WTiS₂Te₂ [P3m1, #156] by PBE+D3(BJ) -> volume 21.1 Å³/atom
SnGeHf₂O₈ [Cmm2, #35] by PBE+rVV10L -> volume 11.8 Å³/atom
θ-Al2O3 [C2/m], -1.6% uniaxial strain along [010] by LDA -> volume 9.1 Å³/atom [expt.: unstrained Al2O3 (C2/m): volume 9.37 Å³/atom (diffraction)]
HgCdSeTe [R3m, #160] by Stillinger-Weber (force field) -> volume 30.7 Å³/atom
W₃O₈ [Cmmm, #65] by PBE -> volume 11.7 Å³/atom
SnReS₄ [P3m1, #156] by rev-vdW-DF2 -> volume 20.5 Å³/atom
WMo₃S₄Se₄ [P3m1, #156], -1% biaxial strain in the (0001) plane by PBE+D3(BJ) -> volume 18.2 Å³/atom
Hf2Ti2C3N [R3m] by PBE -> volume 11.2 Å³/atom
Ba₃P [P6₃/mcm, #193] by MACE-MPA-0 (machine-learned potential) -> volume 55.9 Å³/atom
Sr2TiSnO6 [P4/mmm], at 8 GPa by revPBE+U -> volume 12.8 Å³/atom
Sn₄S₅TeSe₂ [Cm, #8] by PBEsol -> volume 25.0 Å³/atom
Al₄MgZnO₈ [F-43m, #216], -2% biaxial strain in the (111) plane by SevenNet-l3i5 (machine-learned potential) -> volume 9.5 Å³/atom